Simulation summary

[HSE06+D3] LiCsO (No. 166): calculated least direct gap = 3.65 eV, density = 4.77 g/cm³, energy above competing phases = 168 meV/atom
[r2SCAN+rVV10] half-Heusler titanium cobalt antimonide(110) surface, no spin: surface energy = 2.2 J/m²
[G0W0 from r2SCAN] Cs2Al2O9P2 (No. 2): least direct gap by G0W0 from r2SCAN = 8.71 eV, excess of the least direct gap over the band gap by G0W0 from r2SCAN = 0.14 eV
[r2SCAN+rVV10] lithium borocarbide (No. 194): density = 2.18 g/cm³, cohesive energy = 5.66 eV/atom
[r2SCAN] Ca2P2F13Cl (No. 2): energy of formation = -3.2 eV per atom
[r2SCAN+U] Co2RbCsO4 (No. 82): volume = 17 Å³ per atom
[HSE (33% exact exchange) defect energies in mass action] beryllium-doped GaAs with a dopant concentration of 10^19.4 cm⁻³, annealed at 400 °C after growth at 750 °C, an anion share of 0.5 and a hydrogen partial pressure of 10^−1 bar (remark: in holes, at the solubility limit): log10 of the doping limit per cm³ = 19.86
[r2SCAN+U] Ga2Ni3Ba5O14 (No. 164): volume = 14 Å³ per atom
[r2SCAN+D4] 1T-platinum disulphide: volume = 19 Å³ per atom [measured: volume = 18.26 Å³/atom (diffraction)]
[our DFT code (PBEsol)] MoS2: monolayer MoS2 with 2 C and 1 O added, and 2 S removed, structure 4cab3f: energy from the start = -1.84 eV
[r2SCAN+rVV10] SnMgCl6 (No. 149): energy of formation = -1.6 eV per atom
[r2SCAN+rVV10] OsBaO5 (No. 75), no spin: calculated band gap = 1.4 eV
[r2SCAN+rVV10] magnesium iodate (No. 4): volume = 14 Å³ per atom
[RPBE] AgPtMg2(110) surface (No. 225) (remark: relaxed again to a volume 12% larger than its try's): adsorption energy of H by RPBE = -0.23 eV, adsorption energy of CO by RPBE = -0.88 eV, adsorption energy of H less that of CO by RPBE = 0.65 eV
[our DFT code (r2SCAN)] ZnSe with 50% ZnTe, doped with 10^16.15 cm⁻³ As, grown at 550 °C with anion share 0.5 (remark: an upper limit): log10 of the compensating charge per cm³ = 12
[r2SCAN+rVV10] VTi4GaO12 (No. 1): volume = 10 Å³ per atom
[r2SCAN] Al6Th3H (No. 156): density = 6.81 g/cm³, cohesive energy = 4.63 eV/atom, states at Fermi level = 0.475 per eV per atom
[r2SCAN] CdRh2Ge(101) surface (No. 123): surface energy = 1.4 J/m²
[VASP (rev-vdW-DF2)] STF-type SiO2 at 310 K and 0.7 bar, Xe alone: heat of adsorption = 26.5 kJ/mol, barrier through the crystal = 1.42 RT
[HSE06 multiphonon and radiative capture coefficients in Shockley-Read-Hall statistics] Hg in a 10 nm thick Ga21In15N36 layer: log10 of the SRH lifetime = -4.43 s
[r2SCAN+rVV10] WSe3Cl (No. 2): density = 6.54 g/cm³, energy above competing phases = 159 meV/atom, cohesive energy = 3.97 eV/atom
[VASP (PBEsol)] GaP with 1×10¹³ cm⁻³ Be at +0.6% strain (remark: the next with an even envelope): splitting to the next level = 31.3 meV
[r2SCAN] YCaGe3 (No. 63): energy of formation = -0.6 eV per atom
[VASP (PBEsol)] SnS, doped with 10^19.6 cm⁻³ Na, grown at 500 °C with anion share 0: log10 of the holes per cm³ = 19.60, log10 of the solubility per cm³ = 20.13, supersaturation = -0.172 eV
[VASP (PBE, rigid bands)] CN|Si1Ge1Si1|F with 20×10¹² holes per cm²: Stark shift of the gap = 10 meV, gate voltage = -5.50 V, capacitance-equivalent thickness = 1.79 nm
[r2SCAN] Cr8V4B16H (No. 35), no spin: volume = 8 Å³ per atom
[r2SCAN+rVV10] Pb3Pd8Ca3Na2 (No. 221): density = 8.83 g/cm³, cohesive energy = 3.79 eV/atom, states at Fermi level = 0.467 per eV per atom
[r2SCAN] AlTaO4 (C2/m): density = 6.41 g/cm³, energy above competing phases = 10 meV/atom, cohesive energy = 7.00 eV/atom [measured: AlTaO4 (alumotantite, Pbcn): density = 7.47 g/cm³]
[r2SCAN] Gd2Fe2I (P-6m2): energy of formation = -0.4 eV per atom
[r2SCAN] calcium tetrafluoroberyllate (No. 88): mean surface energy of the equilibrium shape = 0.69 J/m², share of the equilibrium shape on its main form of face = 29 %, flatness of the equilibrium shape = 1.28, elongation of the equilibrium shape = 1, sphericity of the equilibrium shape = 0.95, formation energy of a 5 nm particle = -3.834 eV per atom
[r2SCAN+rVV10] HfSc2Te5 (No. 12): net moment = 0.0 μB per atom
[PBE] Cl-terminated Si dimer (one Cl per Si atom): strain and crowding energy = 0.13 eV per dimer